Simulation summary

Compound  Symmetry  Case  Theory  Remark  Result  experiment
RbMnBr₃  P6₃/mmc  -  r2SCAN+rVV10  not the ground state  largest single-site spin moment (m_max) 4.578 μ_B  ordered moment 3.6 μB (CsNiCl3 type, for Mn, extrapolated to 0 K, neutron diffraction)
Ag₃AuS₂  Ibam  -  DFT-PBEsol  doubtful: it relaxed to a cell whose proportions differ from the given one's by over 8%  conduction-band effective mass 0.19 m_e  -
ordered Sn₀.₂₅Ge₀.₇₅  I4̄2d  Sb_Sn, site fraction 1/8  r2SCAN+SOC  doubtful: it includes the strain energy of another functional's geometry  energy of substitution 0.65 eV  -
ordered W₀.₅Mo₂.₅Al  P4̄m2  Ti_W, site fraction 1/4  DFT-HSE06  -  energy of substitution -0.70 eV  -
BaFe₂P₂O₈  R3̄  As_P, site fraction 1/8  r2SCAN+rVV10  -  theoretical widest band gap in the vicinity of the Fermi level 0.953 eV; theoretical energy of the lowest unoccupied state relative to the highest occupied state 0.373 eV  undoped BaFe2P2O8 (R-3): optical gap 1.5 eV (optical spectroscopy)
PdIn₂(0 1 0) slab  Fddd  12.3 Å thick  DFT-HSE06  -  DOS within ~0.2 eV of EF 0.352 states/eV per atom  -
NbAu  Cmme  -  DFT-PBEsol  -  atomic volume 17.2 Å^3/atom  -
Pd₆CuIn₅  C2/m  -  BEEF-vdW  -  DOS within ~0.4 eV of EF 0.374 states/eV per atom  -
Ba₃CoC₄  P1̄  -  DFT-HSE06  -  theoretical band-gap energy 0.00 eV  -
TiTaMo2  P4/mmm  V substituting for Ta, 1 in 8  DFT-HSE06  -  DOS within ~0.4 eV of EF 0.970 states/eV per atom  -
HfZrTi₂Al₃  Amm2  -  optB88-vdW  -  DOS within ~0.4 eV of EF 0.658 states/eV per atom  -
PtNi₂(0 0 1) slab  I4₁/amd  22.0 Å thick  DFT-PBEsol  -  nearest-neighbor distance averaged over all atoms 2.519 Å; film thickness (nucleus to nucleus) 20.03 Å; shortest interatomic distance 2.457 Å  -